DFT results

We ran r2SCAN+D3(BJ) on tetragonal Cu$_{2}$ZnSnO$_{4}$ (space group P4mm, no. 99) (external pressure of 4.5 GPa) and found that its computed electronic band gap is 0.0 eV.
When tetragonal BaFe$_{2}$SnO$_{6}$ (space group P4/mmm, no. 123) (constrained to the PbFe$_{2}$SnO$_{6}$ lattice) is calculated with r²SCAN, the degree of spin polarisation around E$_{F}$ is 30.26 % and the largest local magnetic moment (spin contribution) is 3.371 μB.
We ran PET-MAD-S 1.6+D3(BJ) (machine-learned potential) on Sb4SeTe5 (space group Cm) and found that its ΔH$_{f}$ is -0.1 eV/atom.
We ran GGA-PBE on rhombohedral ZnAl (space group R$\bar{3}$m, no. 166) and found that its lowest ω$_{opt}$(Γ) (< 0 if imaginary) is 119.6 cm^-1.
When β-copper(II) selenide ((001) in-plane biaxial strain of -1.6%) is calculated with vdW-DF-C09, the density of states within about 0.4 eV of the Fermi energy is 0.358 states/eV per atom, the E(ε) − E(0) is 5.598 meV/atom and the avg. in-plane stress (+ = tension) is -3.266 GPa.
When orthorhombic RuPt$_{2}$Ni$_{3}$Si$_{3}$ (space group Amm2, no. 38) is calculated with GGA-PBE, the density of states within about 0.2 eV of the Fermi energy is 0.458 states/eV per atom.
Experimentally, Na2NiO2 (Cmc21) has a volume of 11.84 Å³/atom (diffraction). When Na2NiO2 (space group Immm) is calculated with SevenNet-l3i5 (machine-learned potential), the volume is 13 A^3/atom.
When a sheet of SnS2 (+1.5% biaxial strain in its plane) is calculated with HSE06@PBE, the computed electronic band gap is 2.4 eV.
When monoclinic ScInO$_{3}$ (space group Cc, no. 9) is calculated with r2SCAN+rVV10 (remark: doubtful), the reciprocal of the direction-averaged inverse hole effective mass is 2.481 m_e.
We ran GGA-PBEsol on tetragonal ordered HfSn$_{0.5}$Si$_{0.5}$O$_{4}$ (space group I$\bar{4}$m2, no. 119) ((100) in-plane biaxial strain of +3%) and found that its lowest ω$_{opt}$(Γ) (< 0 if imaginary) is -49.27 cm^-1, its average high-frequency dielectric constant is 4.439 and its n$_{∞}$ (orientational average) is 2.107.
When BaSrTi2O6 (space group Fm-3m) (+1.5% biaxial strain in the (001) plane) is calculated with r²SCAN, the theoretical density is 5.470 g cm⁻³, the mean nearest-neighbour distance is 2.149 Å, the d$_{min}$(Sr–first shell) is 2.806 Å, the longest Sr bond length in the first coordination shell is 2.840 Å and the lattice strain Δd/d$_{0}$ of the (001) planes is -0.954 %.
We ran GGA-PBEsol on tetragonal sodium perrhenate (space group I4$_{1}$/amd, no. 141) (remark: without LO-TO splitting) and found that its ω$_{max}$(Γ) is 993 cm^-1.
We ran SCAN on trigonal TiSSe (space group P$\bar{3}$m1, no. 164) and found that its density of states within about 0.2 eV of the Fermi energy is 0.217 states/eV per atom.
When orthorhombic VNbO$_{4}$ (space group Pmma, no. 51) is calculated with GGA-PBE, the density of states within about 0.4 eV of the Fermi energy is 0.412 states/eV per atom, the degree of spin polarisation around E$_{F}$ is 51.18 %, the modulus of rigidity (Hill average) is 26.67 GPa, the polycrystalline Young's modulus (Hill) is 74.28 GPa and the largest local magnetic moment (spin contribution) is 1.079 μB.
We ran GGA-PBEsol on SmCo2Al3 (space group P6/mmm, #191) (biaxial ε∥ = +1.5%, (0001) plane) and found that its degree of spin polarisation around E$_{F}$ is 67.90 %, its largest local magnetic moment (spin contribution) is 5.401 μB and its avg. in-plane stress (+ = tension) is 2.038 GPa.
When SnSi4C5 (space group P3m1) is calculated with GGA-PBE, the B$_{0}$ is 188 GPa.
We ran SevenNet-l3i5 (machine-learned potential) on monoclinic ordered NaTa$_{0.5}$Nb$_{0.5}$O$_{3}$ (space group C2, no. 5) and found that its ΔH$_{f}$ is -2.5 eV/atom.
Measurements on GeS (Pnma) find a smallest direct gap of 1.59 eV (single crystal, 295 K, photoreflectance). We ran LDA on GeS (space group Cmcm) (remark: doubtful) and found that its computed lowest direct band-gap energy E$_{dir}$ is 0.836 eV.
When Ge3Hf3N8 (space group Pm) is calculated with PET-OMat-S (machine-learned potential), the volume is 15 A^3/atom.
Experimentally, BaTiO3 (R3m) has a volume of 12.83 Å³/atom (diffraction). When BaTiO3 (space group Pm) is calculated with CHGNet 0.3.0 (machine-learned potential), the volume is 14 A^3/atom.
When tetragonal TiVO$_{4}$ (space group P$\bar{4}$2$_{1}$m, no. 113) is calculated with WC, the density of states within about 0.4 eV of the Fermi energy is 0.379 states/eV per atom, the degree of spin polarisation around E$_{F}$ is 86.90 % and the largest local magnetic moment (spin contribution) is 0.891 μB.
We ran r2SCAN+SOC on orthorhombic Ga$_{4}$N$_{3}$As (space group Amm2, no. 38) (external pressure of 1.5 GPa) and found that its density of states within about 0.2 eV of the Fermi energy is 0.061 states/eV per atom.
We ran GGA-PBEsol on orthorhombic PbTiO$_{2}$Se (space group Pmm2, no. 25) and found that its volume is 17 A^3/atom.
We ran PET-OMAD-S (machine-learned potential) on rubidium-intercalated graphite (RbC$_{8}$) (uniaxial [010] strain of +2.4%, laterally clamped) and found that its E(ε) − E(0) is 13.63 meV/atom and its applied uniaxial stress (σ > 0 for tension) is 13.44 GPa.
We ran GGA-PBE on tetragonal niobium phosphide (space group I4$_{1}$md, no. 109) ((110) in-plane biaxial strain of -3%) and found that its E(ε) − E(0) is 42.62 meV/atom and its avg. in-plane stress (+ = tension) is -14.89 GPa.
When trigonal In$_{3}$NPAs (space group P3m1, no. 156) is calculated with r²SCAN, the stiffness matrix element C33 is 148.7 GPa, the stiffness matrix element C44 is 27.06 GPa, the Poisson's ratio from the Hill-averaged bulk and shear moduli is 0.325, the empirically predicted hardness H$_{V}$ is 4.411 GPa, the speed of sound (longitudinal, polycrystalline) is 4.491 km/s and the aggregate shear-wave velocity V$_{S}$ is 2.286 km/s.
When orthorhombic gallium vanadate (space group Pmc2$_{1}$, no. 26) ((001) in-plane biaxial strain of -2%) is calculated with GGA-PBE, the longest O bond length in the first coordination shell is 1.968 Å and the lattice strain Δd/d$_{0}$ of the (001) planes is 2.077 %.
We ran r²SCAN on hexagonal MoPb$_{2}$ (space group P6$_{2}$22, no. 180) and found that its modulus of rigidity (Hill average) is 43.59 GPa, its polycrystalline Young's modulus (Hill) is 114.0 GPa, its stiffness matrix element C11 is 136.2 GPa, its stiffness matrix element C12 is 62.09 GPa, its stiffness matrix element C13 is 77.12 GPa and its stiffness matrix element C33 is 213.2 GPa.
When trigonal Cd$_{3}$S$_{2}$Se (space group P3m1, no. 156) (uniaxial [0001] strain of +2%, laterally clamped) is calculated with Stillinger-Weber (force field), the E(ε) − E(0) is 3.785 meV/atom and the applied uniaxial stress (σ > 0 for tension) is 2.278 GPa.
When monoclinic Hf$_{8}$C$_{3}$N$_{3}$ (space group C2/m, no. 12) is calculated with r²SCAN, the lattice constant a is 10.26 Å, the lattice constant b is 4.560 Å, the lattice parameter c is 9.102 Å, the theoretical density is 13.10 g cm⁻³, the mean nearest-neighbour distance is 2.234 Å and the β (conventional cell) is 116.3 deg.
We ran r²SCAN on monoclinic ordered Ta$_{0.5}$Nb$_{0.5}$WO$_{4}$ (space group Pm, no. 6) (+2% uniaxial deformation along [001]) and found that its density of states within about 0.4 eV of the Fermi energy is 0.357 states/eV per atom, its E(ε) − E(0) is 2.714 meV/atom and its applied uniaxial stress (σ > 0 for tension) is 3.974 GPa.
We ran HSE06@PBE on rhombohedral HfGe$_{4}$SiN$_{8}$ (space group R3m, no. 160) ((10$\bar{1}$0) in-plane biaxial strain of +1.6%) and found that its computed electronic band gap is 2.8 eV.